Simulation summary

[DFT-PBE] fluorite-type CoSi2 (Fm-3m) (remark: doubtful: it includes the strain energy of another functional's geometry): formation energy per atom = -0.45 eV/atom [expt.: formation enthalpy -102.9 kJ/mol]
[DFT-PBE] IrRuRh3NiAl6 (Fmmm, No. 69): average distance from Ir to its 8 nearest neighbors = 2.599 Å
[SevenNet-0+D3(BJ) (machine-learned potential)] HfSnGe2O8 (Cmm2, No. 35), Vac(O)^0 (site 2 of 4), supercell size: 24 atoms, reference: pure elements: ΔE_f = 4.90 eV
[LAK] KNb4O5F (P4/mmm, No. 123), B(O) (4-fold site), 10% B doping: DOS within ~0.4 eV of E_F = 0.258 states/eV per atom
[DFT-PBEsol] V2Al5(100) slab (P4/mbm, No. 127), 4.5 Å thick: mean NN distance = 2.588 Å, film thickness (nucleus to nucleus) = 4.037 Å, separation of the closest pair of atoms = 2.561 Å
[DFT-PBEsol] Hf3Se5S, freestanding sheet: ionization energy = 5.71 eV
[DFT-PBEsol] Cd2HgZnS4 (P3m1), Ag substituting for Hg, 1 in 4 (remark: doubtful: the moment doesn't fit the electron count, so bands are partly filled on this k-mesh): net spin magnetization integrated over the cell = 0.555 Bohr magnetons, highest spin moment of any atom = 0.092 Bohr magnetons
[PBE+D3] SrCu2Sb2 (P4/nmm, No. 129), Vac(Sb)^0 (5-fold site), cell size N_atoms = 30 (remark: doubtful): DOS within ~0.4 eV of E_F = 0.269 states/eV per atom
[PW91] TiSiGe(110) slab (F222, No. 22), 8.4 Å thick (remark: doubtful: it includes the strain energy of another functional's geometry): surface energy = 1.81 J m-2
[DFT-PBEsol] NiAl, (110) slab, ~8 Å thick, outermost Al replaced by Si: DOS within ~0.2 eV of E_F = 0.443 states/eV per atom
[RPBE] ordered NiSi0.5Ge0.5(010) slab (Pmc21, No. 26), 5.8 Å thick (remark: doubtful: it includes the strain energy of another functional's geometry): surface energy = 1.67 J m-2
[DFT-PBEsol] phi-AgIn2 (I4/mcm), (101) surface, 6.7 Å film (remark: doubtful: it includes the strain energy of another functional's geometry): surface energy = 0.69 J m-2
[DFT-r2SCAN] ZnSnSb2(110) slab (I-42d, No. 122), 4.4 Å thick: ionization energy = 4.98 eV
[SevenNet-l3i5 (machine-learned potential)] NaZnAs (P4/nmm, No. 129), Pb(Zn), on 1 of 8 sublattice sites: ΔE_sub = 1.23 eV
[PBE0@PBE] InGaAlN3 (Cm, No. 8): calculated largest eigenvalue gap in the neighborhood of the Fermi level = 2.975 eV, calculated E_LUMO − E_HOMO = 2.975 eV
[DFT-PBEsol] anatase (TiO2): volume per atom = 11.3 Å³/atom [expt.: volume 11.36 Å³/atom (diffraction)]
[HSE06@PBE] ordered In0.5Ga0.5N (Pmc21, No. 26), Vac(Ga)^0, cell size N_atoms = 32 (remark: doubtful): calculated largest eigenvalue gap in the neighborhood of the Fermi level = 0.475 eV [expt.: In0.5Ga0.5N (alloy, wurtzite, P63mc): band gap 1.75 eV (film, 295 K, optical absorption)]
[DFT-PBEsol] ZnCd3Se2S2 (Pm): average distance from Zn to its 4 nearest neighbors = 2.400 Å, average distance from Cd to its 4 nearest neighbors = 2.580 Å
[DFT-PBE] ScAl3O6 (R3, No. 146), Vac(Al)^0 (site 2 of 3), cell size N_atoms = 40: mean outward relaxation of the nearest neighbours around the defect = 0.188 Å, largest displacement of a host atom = 0.234 Å
[rev-vdW-DF2] ordered W0.5Mo0.5S2 (Pmma, No. 51), freestanding sheet, 2 layers thick: ionization energy = 5.40 eV
[DFT-PBEsol] Ge4Si3C(010) slab (Cm, No. 8), 5.6 Å thick: DOS within ~0.2 eV of E_F = 0.134 states/eV per atom
[DFT-PBEsol] Mg8S6TeSe (Pm, No. 6): formation energy per atom = -1.31 eV/atom
[DFT (LDA)] Mg4Ag3Au (Im-3m, No. 229): calculated energy band gap = 0.00 eV
[DFT-PBE] In2Al3As4Sb (R3m, No. 160), Vac(In)^0 (next to 3 As and 1 Sb), cell size N_atoms = 30: calculated largest eigenvalue gap in the neighborhood of the Fermi level = 0.390 eV, calculated E_LUMO − E_HOMO = 0.000 eV
[DFT-PBEsol] TaWCN (Pmm2, No. 25), O(N), 25% O-doped, at a (001) biaxial strain of -2% (ordered structure's axes): cell parameter a = 2.791 Å, b lattice parameter = 2.862 Å, cell length c = 5.111 Å, average nearest-neighbor distance at the 6-coordinate dopant site = 2.202 Å, change in average atomic volume = 0.088 %
[PBE+D3(BJ)] Bi4PO4Cl (C2/m) (remark: doubtful: it includes the strain energy of another functional's geometry): formation energy per atom = -0.98 eV/atom
[DFT-PBEsol] ZrSiC2 (P63mc): formation energy per atom = 0.02 eV/atom
[PET-OMAD-S (machine-learned potential)] NbW2Mo (Imm2, No. 44): volume per atom = 16.0 Å³/atom
[HSE06@PBE] LaOF (F-43m), (110) surface, 6.1 Å film: calculated energy band gap = 4.80 eV
[DFT-PBEsol] As3P(10-11) slab (R-3m, No. 166), 16.2 Å thick: mean NN distance = 2.405 Å, film thickness (nucleus to nucleus) = 13.30 Å, separation of the closest pair of atoms = 2.380 Å
[DFT-PBEsol] TiVCo6N2 (Fm-3m): DOS within ~0.4 eV of E_F = 1.066 states/eV per atom, electron spin polarization in an energy window around E_F = 10.30 %, highest spin moment of any atom = 1.448 Bohr magnetons, excess enthalpy over a mechanical mixture of Pm-3m VCo3N and Pm-3m TiCo3N = -1.808 meV atom⁻¹
[DFT-PBEsol] wurtzite AlN (P63mc), C substituting for N, 1 in 18: net spin magnetization integrated over the cell = 1 Bohr magnetons, highest spin moment of any atom = 0.329 Bohr magnetons